DFT results

We ran MACE-MPA-0 (machine-learned potential) on CoSc$_2$SnO$_6$ in P$\bar{6}$m2, hexagonal and found that its atomic volume is 12.4 Å³ per atom.
When K$_3$RbSeTe$_4$ in Imm2, orthorhombic is calculated with DFT-LDA (remark: doubtful: it includes the strain energy of another functional's geometry), the configurational energy (R3m ordering taken as zero) is -0.361 meV atom⁻¹.
When ordered NaCl$_{0.75}$Br$_{0.25}$ in I4/mmm, tetragonal is calculated with HSE06@PBE, the calculated smallest valence-to-conduction band gap at the same k-point is 5.914 eV.
When Mo3Fe3Ge2 in Pmmm (-3% uniaxial strain along [100]) is calculated with GGA-PBE, the atomic volume is 13.8 Å³ per atom.
We ran GGA-PBEsol on In8N7As in R3 and found that its D$_{calc}$ is 7.314 g/cm^3, its average distance from each atom to its closest neighbor is 2.184 Å, its lattice parameter along the a axis is 8.893 Å, its unit-cell parameter c is 10.86 Å and its mean distance between the nitrogen site and the 4 closest atoms is 2.208 Å.
We ran GGA-PBEsol on trigonal Al2LuO6Y in P-3m1 and found that its atomic volume is 11.4 Å³ per atom.
When CoNi2Si6 in I4/mmm (-1% uniaxial strain along [100]) is calculated with GGA-PBE, the atomic volume is 13.1 Å³ per atom.
When Ge$_3$SnZr$_2$O$_9$ in Cmmm, orthorhombic (12 GPa) is calculated with MACE-MPA-0 (machine-learned potential), the atomic volume is 13.0 Å³ per atom.
We ran DFT-LDA on La$_2$ScMo in Pmm2, orthorhombic and found that its formation enthalpy is 0.47 eV/atom.
In the lab, MgF2 (P42/mnm) shows a highest zone-centre phonon of 511.2 cm⁻¹ (rutile, single crystal, 300 K, Raman spectroscopy). We ran GGA-PBE on sellaite (MgF$_2$) (remark: without LO-TO splitting) and found that its highest Γ-point phonon frequency is 494 cm⁻¹.
We ran GGA-PBEsol on CaCuOS in Cmcm and found that its DOS within ~0.2 eV of E$_F$ is 0.596 states/eV per atom.
We ran DFT-LDA on In$_3$Te$_4$ in Fd$\bar{3}$m, cubic and found that its DOS within ~0.4 eV of E$_F$ is 0.311 states/eV per atom.
When Sc$_3$W$_3$Bi$_2$ in Amm2, orthorhombic (2 GPa) is calculated with GGA-PBE, the atomic volume is 20.8 Å³ per atom.
We ran GGA-PBEsol on Ge$_2$N$_2$O in Cc, monoclinic (uniaxial [010] strain of -0.5%) and found that its lattice parameter along the a axis is 9.903 Å, its unit-cell edge length b is 5.404 Å, its unit-cell parameter c is 5.940 Å, its D$_{calc}$ is 4.682 g/cm^3, its average distance from each atom to its closest neighbor is 1.813 Å and its shortest Ge nearest-neighbour distance is 1.793 Å.
We ran PET-OMat-S (machine-learned potential) on Co$_2$Al$_{13}$Zn in Amm2, orthorhombic (remark: doubtful: it relaxed to a cell whose proportions differ from the given one's by over 8%) and found that its lowest optical phonon frequency at Γ (imaginary shown as negative) is 35.94 cm⁻¹.
We ran SevenNet-0 (machine-learned potential) on Zr2NO in R-3m and found that its atomic volume is 12.3 Å³ per atom.
Experimentally, unstrained Fe (Im-3m) has a band gap of 0 eV (a metal, no gap). We ran GGA-PBE on epsilon-Fe ((10$\bar{1}$0) biaxial strain, ε = +0.75%) (remark: doubtful) and found that its calculated bandgap is 0.00 eV.
We ran GGA-PBEsol on Fe3Co2Ni3 in P-4m2 and found that its atomic volume is 10.8 Å³ per atom.
We ran GGA-PBE on B2 FeTi (remark: without LO-TO splitting) and found that its highest Γ-point phonon frequency is 242 cm⁻¹.
When alpha-cristobalite SiO$_2$ (uniaxial [001] strain of -1%) is calculated with GGA-PBE, the E$_{strained}$ − E$_{unstrained}$ is 0.422 meV atom⁻¹ and the uniaxial tensile stress (negative in compression) is -0.452 GPa.
In experiments on unstrained GaPO4 (C2221), the volume is 13.89 Å³/atom (diffraction). We ran SevenNet-0 (machine-learned potential) on low-cristobalite GaPO$_4$ (uniaxial [010] strain of -0.8%) and found that its atomic volume is 15.1 Å³ per atom.
When Cr2PBr2I in Pmm2 is calculated with rev-vdW-DF2, the atomic volume is 24.4 Å³ per atom.
When 3C-GeC is calculated with LAK (remark: doubtful: it includes the strain energy of another functional's geometry), the relative energy E$_{rel}$ (reference: Cm structure) is -523.1 meV atom⁻¹.
When PbSi4CGe4 in R3m is calculated with MS2, the DOS within ~0.2 eV of E$_F$ is 0.231 states/eV per atom.
When orthorhombic RuB$_2$ ((001) in-plane biaxial strain of +2.4%, no out-of-plane cell relaxation) is calculated with MACE-MPA-0 (machine-learned potential), the lowest optical phonon frequency at Γ (imaginary shown as negative) is 133.1 cm⁻¹.
When Sr$_2$BiTaO$_6$ in R$\bar{3}$, rhombohedral ((0001) biaxial strain, ε = +1%) is calculated with PET-OMAD-S+D3(BJ) (machine-learned potential), the E$_{strained}$ − E$_{unstrained}$ is 2.629 meV atom⁻¹ and the average in-plane stress (σ$_{xx}$ + σ$_{yy}$)/2 (tensile > 0) is 2.905 GPa.
We ran GGA-PBEsol on Fe$_2$CoPt$_2$ in I4mm, tetragonal and found that its maximum local spin moment is 2.725 μ_B.
We ran PET-OMat-S (machine-learned potential) on WTi3Si2Ge2 in Pm (-1.2% biaxial strain in the (001) plane) and found that its atomic volume is 15.3 Å³ per atom.
When K$_2$BiNbO$_6$ in P4/mmm, tetragonal is calculated with GGA-PBEsol, the formation enthalpy is -1.89 eV/atom.
When Zr$_3$Nb$_3$SnSb in R3, rhombohedral is calculated with PET-OMat-S (machine-learned potential), the formation enthalpy is -0.27 eV/atom.
Experiment gives Ag2O (Pn-3m) a volume of 17.98 Å³/atom (diffraction). When cubic Ag$_2$O is calculated with GGA-PBEsol, the atomic volume is 17.3 Å³ per atom.
When Y$_9$Sc$_2$InN$_{12}$ in C2/m, monoclinic (uniaxial [001] strain of +3%) is calculated with RPBE, the directional harmonic mean hole mass ⟨1/m$_h$*⟩⁻¹ is 0.438 m₀.